DFT results

MACE-MPA-0 (machine-learned potential) predicts that NbTi2SiC4 (space group P3m1, no. 156) has a bulk modulus of 153 GPa. r2SCAN-L predicts that Fe4Co6Pd5Pt (space group P-1, no. 2) has a density of states within about 0.4 eV of the Fermi level of 0.949 states/eV per atom, a spin polarisation near the Fermi level of -69.55 % and a largest spin moment on one atom of 2.858 μB. optB86b-vdW gives ZnNbF6 (space group Fm-3m, no. 225) (-1.5% (001) biaxial strain) a volume of 15.8 Å³/atom. PBE0 gives NiTa2O6 (space group Cmmm) (remark: not the ground state; doubtful: it includes the strain energy of another functional's geometry) an energy relative to the P42/mnm order of 53.99 meV/atom. r2SCAN+D3(BJ) predicts that C6H6N4O2 (space group P-1, no. 2) (remark: doubtful) has a mean electron effective mass of 2.65 m_e. DFT-r2SCAN predicts that Ta2Ni2Zn3 (space group C2/m, no. 12) has a mean distance from the Ta site to its 12 nearest neighbours of 2.798 Å. Experiment gives Ti3Al (P63/mmc) a band gap of 0 eV (metallic, no gap). PBEsol+DMFT predicts that trititanium aluminide (Ti3Al) (space group P63/mmc, no. 194) has a calculated band gap of 0.00 eV. DFT-r2SCAN predicts that ScCu4Cd (space group F-43m, no. 216) has a Poisson's ratio (Hill average) of 0.292, a longitudinal speed of sound in a polycrystal of 5.070 km/s, a transverse speed of sound in a polycrystal of 2.746 km/s and an elastic Debye temperature of 376.3 K. DFT-PBEsol predicts that MnPbTeO6 (space group P312) (remark: not the ground state) has a volume of 13.5 Å³/atom. HSE06+D3 predicts that C2H6Hg2O6S2 (space group C2/c, no. 15) (external pressure of 6 GPa) has a lattice constant a of 14.12 Å, a lattice constant b of 7.838 Å, a lattice constant c of 8.479 Å, a density of 5.209 g/cm³ and a mean distance to the nearest neighbour of 1.379 Å. r2SCAN+D3(BJ)-ATM predicts that CsRbNaAs (space group P63mc) (at 4 GPa) has a mean electron effective mass of 0.21 m_e. DFT-r2SCAN gives wurtzite InSb (space group P63mc) (+3.38% shear strain between [11-20] and [0001]) a mean distance to the nearest neighbour of 2.830 Å, a shortest distance from Sb to its first shell of neighbours of 2.830 Å and a longest distance from Sb to its first shell of neighbours of 2.847 Å. DFT-PBEsol gives Sr2Cu2CdGe3 (space group Amm2) a volume of 21.1 Å³/atom. vdW-DF2 gives ScInS2 (space group R3m, no. 160) a hole mass (harmonic mean over directions) of 0.371 m_e. DFT-PBEsol predicts that InGaAl5P7 (space group R3m, no. 160) (+2% (0001) biaxial strain) has a hole mass (harmonic mean over directions) of 0.385 m_e, an energy relative to the unstrained cell of 9.082 meV/atom and a mean in-plane stress, positive in tension of 3.363 GPa. When MnSe2 (P-3m1) is measured, the saturation moment per atom is 1.3 μB (monolayer, film, approximate, MBE-grown on GaSe-seeded GaAs). DFT (LDA) gives manganese diselenide (MnSe2) (space group P-3m1, no. 164) (parallel (FM) spin order) a net magnetic moment of 0.88 μB/atom. mBJ predicts that Ca2YSbO6 (space group Fm-3m, no. 225) has a mean electron effective mass of 1.25 m_e. Measurements on MnB (Cmcm) find a saturation moment per atom of 0.77 μB (10 K, vibrating-sample magnetometry). DFT-r2SCAN gives CrB-type manganese monoboride a net magnetic moment of 1.05 μB/atom. DFT-r2SCAN gives Ti4TaC5 (space group I4/m) (at 10 GPa) a change in volume of -3.302 %. optPBE-vdW gives RhAuCu4 (space group Pmmm) (-1.5% biaxial strain in the (001) plane) a density of states within about 0.2 eV of the Fermi level of 0.678 states/eV per atom. DFT-PBEsol gives MgSnZn2O4 (space group Pmm2, no. 25) a mean electron effective mass of 0.58 m_e. DFT-r2SCAN gives Be3MoN3 (space group Cmcm, no. 63) a density of states within about 0.4 eV of the Fermi level of 0.259 states/eV per atom. DFT-r2SCAN predicts that Nb6MgPd3 (space group Amm2) has a volume of 17.1 Å³/atom. DFT-HSE06 gives AuAlSnSe4 (space group I-4, no. 82) a formation energy of -0.53 eV/atom.